DFT results

When unstrained Zr3GeO8 (I-42m) is measured, the volume is 10.91 Å³/atom (diffraction). With PET-MAD-S 1.6+D3(BJ) (machine-learned potential), we obtain for Zr3GeO8 in Pmmm (+1% uniaxial strain along [010]) an atomic volume of 12.0 A^3/atom.

In the lab, unstrained MgPb2TeO6 (Fm-3m) shows a volume of 12.72 Å³/atom (diffraction). Calculations on cubic MgPb2TeO6 (-0.75% biaxial strain parallel to (001)) with PET-OMAD-S (machine-learned potential) yield an atomic volume of 12.9 A^3/atom.

Calculations on Ti2AgCu in P4mm with EAM (force field) (remark: doubtful: it relaxed to a cell whose proportions differ from the given one's by over 8%; without LO-TO splitting) yield a top zone-centre optical mode of 264 cm-1.

Experimentally, PbF2 (phase not stated) has a formation enthalpy of -677 kJ/mol (298 K). With r2SCAN, we obtain for lead fluoride (PbF2) in P42/mnm (remark: doubtful: it includes the strain energy of another functional's geometry) a formation energy per atom of -2.49 eV per atom.

As measured, AlP (F-43m) has a zone-centre TO phonon of 54.6 meV (300 K). With GFN1-xTB (tight binding), we obtain for zincblende aluminum phosphide in F-43m (remark: without LO-TO splitting) a top zone-centre optical mode of 369 cm-1.

With MEAM (force field), we obtain for Mn2NiCo in Pmm2 a wavenumber of the lowest-lying optical phonon at the Brillouin zone centre (negative if imaginary) of 130.0 cm-1.

With AM05, we obtain for Nb4CN3 in Cmmm (sheared by +2.25% between the [001] and [010] axes) a DOS near E_F (about ±0.2 eV) of 0.401 states/eV per atom.

With r2SCAN, we obtain for LiAlNi4Se8 in F-43m a formation energy per atom of -0.48 eV per atom.

With PBE, we obtain for ScPb2NbO6 in Pmm2 (sheared by +3% between the [010] and [001] axes) (remark: doubtful: the cells may differ in a second way, such as a distortion that only some of them made, so their differences needn't come from the stated change) a strain energy per atom of 0.987 meV/atom and a shear stress σ_s of 1.120 GPa.

In the lab, Nb (Im-3m) shows a volume of 18.56 Å³/atom (diffraction). Calculations on Nb in Fm-3m with PET-OMat-S (machine-learned potential) yield an atomic volume of 18.9 A^3/atom.

With mBJ, we obtain for Mg2TiSiO6 in R3 (+1.6% biaxial strain parallel to (10-10)) (remark: doubtful) a m_h* (harmonic average over directions) of 2.056 mₑ.

With r2SCAN+rVV10, we obtain for W4S2Se3Te3 in P3m1 a ρ_calc of 9.053 g/cm3, an average nearest-neighbor distance ⟨d_NN⟩ of 2.559 Å, a cell parameter a of 3.348 Å, a lattice parameter c of 26.82 Å and a mean bond length between the W site and its 6 nearest neighbours of 2.575 Å.

With PBE, we obtain for CaHfO2S in P4/mmm (at 3 GPa) an atomic volume of 16.7 A^3/atom.

Calculations on YScInN3 in Cmmm with HSE06 yield a theoretical VBM–CBM gap of 1.64 eV.

With LDA, we obtain for a sheet of InNbS4 an ionization energy of 6.31 eV.

Calculations on HfSSe in P3m1 (+0.5% biaxial strain parallel to (0001)) with vdW-DF yield a theoretical minimum direct band gap of 1.661 eV.

Calculations on Rb2InCuCl6 in Fm-3m (-2.4% biaxial strain parallel to (001)) with PBEsol yield an atomic volume of 24.6 A^3/atom.

Calculations on TaW3Se5Te3 in Pm (+0.75% [100] uniaxial strain) with PBE+D3(BJ) yield a strain energy per atom of 0.590 meV/atom and a uniaxial stress (tension positive) of 1.153 GPa.

With PBEsol, we obtain for Ni4SiGe3 in Pm a cell parameter a of 5.282 Å, a b of 3.395 Å, a lattice parameter c of 5.703 Å, a ρ_calc of 7.805 g/cm3, an average nearest-neighbor distance ⟨d_NN⟩ of 2.308 Å and a ∠(a, c) of the conventional cell of 90.05 °.

With HSE06@PBE, we obtain for alpha-GaAsO4 in P3121 (-2% biaxial strain in the (0001) plane) a theoretical minimum direct band gap of 5.017 eV.

With PBEsol, we obtain for Pb2SSe in R-3m (+4.5% biaxial strain parallel to (0001)) a cell parameter a of 4.435 Å, a lattice parameter c of 19.74 Å, a ρ_calc of 7.784 g/cm3, an average nearest-neighbor distance ⟨d_NN⟩ of 3.025 Å, a shortest Se nearest-neighbour distance of 3.082 Å and a longest Se–X distance (X = first-shell neighbor) of 3.082 Å.

With HSE06, we obtain for KScSTe in R3m a theoretical minimum direct band gap of 2.289 eV.

With PBEsol, we obtain for Cd2Zn2S3Se in P3m1 (+0.5% biaxial strain in the (0001) plane) a wavenumber of the lowest-lying optical phonon at the Brillouin zone centre (negative if imaginary) of 20.97 cm-1.

With MACE-MPA-0+D3(BJ) (machine-learned potential), we obtain for Sc2YAlO6 in R3 an atomic volume of 11.6 A^3/atom.